## Mg$_{16}$NiC$_{24}$ (C2, no. 5), no spin
r²SCAN results
volume per atom: 10.9 Å³/atom

## Ba4Si2O (P21/m)
r²SCAN results
volume per atom: 34.1 Å³/atom

## K$_{2}$AgF$_{4}$ (P2$_{1}$/c, no. 14)
r²SCAN results
volume per atom: 17.8 Å³/atom
measured: K2AgF4 (Cmce): volume 17.95 Å³/atom (200 K, diffraction)

## AgHg$_{2}$AlTe$_{4}$ (Pmn2$_{1}$, no. 31)
HSE06+D3 results
volume per atom: 31.3 Å³/atom

## Li2RhGa (F-43m)
PBEsol results
volume per atom: 12.9 Å³/atom
measured: volume 13.72 Å³/atom (diffraction)

## AlSbO$_{3}$ (R3m, no. 160)
r²SCAN+rVV10 results
volume per atom: 11.2 Å³/atom

## MnAl2Si (P42nm)
r²SCAN results
volume per atom: 14.8 Å³/atom

## CuAuSn (I4/mmm)
r²SCAN results
volume per atom: 18.1 Å³/atom